DFT results

Calculations on InBNP (P3m1, no. 156) with PET-MAD-S 1.6+D3(BJ) (machine-learned potential) yield a lowest zone-center optical phonon frequency (negative if imaginary) of 132.7 cm⁻¹. With HSE06@PBE, we obtain for Cd3S2Se (C2/m) (remark: doubtful: the step to a band edge, which was taken from another method's bands, may not hold here) a calculated minimum direct band gap of 0.760 eV. With PBE, we obtain for Pb2ScTaS6 (C2/m) (+0.5% uniaxial strain along [100]) a lattice parameter along the a axis of 11.85 Å, a length of lattice vector b of 6.915 Å, a unit-cell parameter c of 6.990 Å, a mass density of 5.962 g/cc, a ⟨d_NN⟩ of 2.557 Å and a shortest S–neighbor distance in the first coordination shell of 2.429 Å. With r²SCAN, we obtain for InScN2 (Cm, no. 8) a Θ_D (elastic) of 413.6 K. Calculations on YGa2AlN4 (Pm) with PET-OMAD-S (machine-learned potential) yield a lowest zone-center optical phonon frequency (negative if imaginary) of 70.82 cm⁻¹. Calculations on O2-type LiCoO2 ((0001) in-plane biaxial strain of -0.75%) with rSCAN yield a calculated minimum direct band gap of 1.929 eV. Calculations on BaMnSb2 (I4/mmm, no. 139) with WC yield a total magnetic moment per atom of 0.0 μB/atom. With r2SCAN+D3(BJ), we obtain for ZrMoN2 (P-3m1, no. 164) an average volume per atom of 11 Å³ per atom. With r²SCAN, we obtain for SrPbTi2O6 (Pmm2) (+1.5% shear strain between [001] and [100]) a ⟨d_NN⟩ of 2.010 Å, a shortest O–neighbor distance in the first coordination shell of 1.797 Å and a longest O bond length in the first coordination shell of 1.998 Å. Calculations on Cu2AlSe2 (I4/mmm, no. 139) with PBEsol yield an average volume per atom of 17 Å³ per atom. Calculations on a sheet of Bi2Se2Te with r²SCAN yield an EA of 4.6 eV. With PBE, we obtain for AgIn (P-6m2, no. 187) ((11-20) in-plane biaxial strain of -1%) an average volume per atom of 21 Å³ per atom. Calculations on PtAuIn2Ge2 (R-3m, no. 166) with PBE yield a calculated E_gap of 0.0 eV. With PBE, we obtain for MnS (P63/mmc, no. 194) (shear strain of +3.38% between the [1-100] and [0001] directions) a calculated E_gap of 0.0 eV. Calculations on CrN (P63mc, no. 186) (at the lattice parameters of MoN) with r²SCAN (remark: doubtful) yield a calculated E_gap of 0.0 eV. With LAK, we obtain for bcc Fe (+2.4% axial strain along [001] at fixed cross-section) a total magnetic moment per atom of 2.6 μB/atom. In experiments on unstrained Fe (Im-3m), the saturation moment per atom is 2.22 μB (magnetization). With MS2, we obtain for HgSnSTe (P4/mmm, no. 123) an electronic density of states near the Fermi level (within about 0.2 eV) of 0.243 states/eV per atom and an average band velocity magnitude at E_F of 7.821 10⁵ m/s. Calculations on L1₁-ordered PtCu with r²SCAN yield a mass density of 15.73 g/cc, a ⟨d_NN⟩ of 2.644 Å, a lattice parameter along the a axis of 2.724 Å, a unit-cell parameter c of 12.75 Å and an avg. NN distance at the Cu site (12 neighbors) of 2.684 Å. Measurements on it find a = 2.7, c = 12.9 Å (L1_1 (rhombohedral, ordered)). Measurements on PtCu (hongshiite, R-3m) find a density of 15.63 g/cm³. With SevenNet-0 (machine-learned potential), we obtain for a sheet of MoReS4 (+0.8% biaxial strain in its plane) a total energy per atom referenced to zero strain of 1.640 meV per atom and a mean in-plane stress (σ_xx + σ_yy)/2 (negative in compression) of 1.096 N/m. Calculations on Li3AuB4C4 (P2/m, no. 10) with PBE yield a mass density of 4.933 g/cc, a ⟨d_NN⟩ of 1.817 Å, a lattice parameter along the a axis of 4.790 Å, a length of lattice vector b of 2.785 Å, a unit-cell parameter c of 7.959 Å and a conventional unit-cell parameter β of 101.5 deg. Calculations on BiNbO4 (Pnna, no. 52) (shear strain of +4.5% between the [100] and [010] directions) with PBEsol yield a ⟨d_NN⟩ of 1.949 Å, a shortest Bi–neighbor distance in the first coordination shell of 2.141 Å and a longest Bi bond length in the first coordination shell of 2.328 Å. Calculations on Ga4Se3S (P3m1, no. 156) with PBE+rVV10L (remark: doubtful: it includes the strain energy of another functional's geometry) yield a heat of formation of -0.6 eV/atom. Calculations on Mg2GeSiN4 (Pc, no. 7) with PBE yield a lattice parameter along the a axis of 5.126 Å, a length of lattice vector b of 5.429 Å, a unit-cell parameter c of 8.325 Å, a mass density of 3.729 g/cc, a ⟨d_NN⟩ of 1.853 Å and a conventional unit-cell parameter β of 127.9 deg. Calculations on ZnBi2O6 (P42/mnm, no. 136) with PBE (remark: doubtful) yield a heat of formation of -0.8 eV/atom. Calculations on In3Ga2AlAs6 (C2, no. 5) with PET-OMat-S (machine-learned potential) yield an incompressibility of 53 GPa. Calculations on ScInAl2N4 (P1, no. 1) (P1 site ordering, fraction of unlike pairs = 67%) with PET-MAD-S 1.6 (machine-learned potential) yield a heat of formation of -1.3 eV/atom. Calculations on MgCoO2 (P3m1) with PBE (remark: not the ground state) yield an average volume per atom of 12 Å³ per atom. With HSE06, we obtain for fluorite-type SrCl2 (Fm-3m, no. 225) a calculated E_gap of 6.4 eV. In experiments on SrCl2 (Fm-3m), the band gap is 7.5 eV. With PBE, we obtain for Ce2YScO6 (P3m1, no. 156) (under 8 GPa) a max. atomic spin moment m_s of 0.810 μ_B. With PBE+D3(BJ), we obtain for In2SeS (R3m) a conduction-band effective mass of 0.10 m_e. Calculations on W2MoS6 (Cm, no. 8) ((001) in-plane biaxial strain of +1.2%) with PBE+D3(BJ) yield a lattice parameter along the a axis of 12.32 Å, a length of lattice vector b of 3.194 Å, a unit-cell parameter c of 9.469 Å, a mass density of 6.852 g/cc, a ⟨d_NN⟩ of 2.402 Å and a shortest W–neighbor distance in the first coordination shell of 2.395 Å. Calculations on SnGeO2 (P4/nmm) (+1.5% biaxial strain in the (001) plane) with LDA (remark: without LO-TO splitting) yield a highest optical phonon frequency at Γ of 538 cm⁻¹.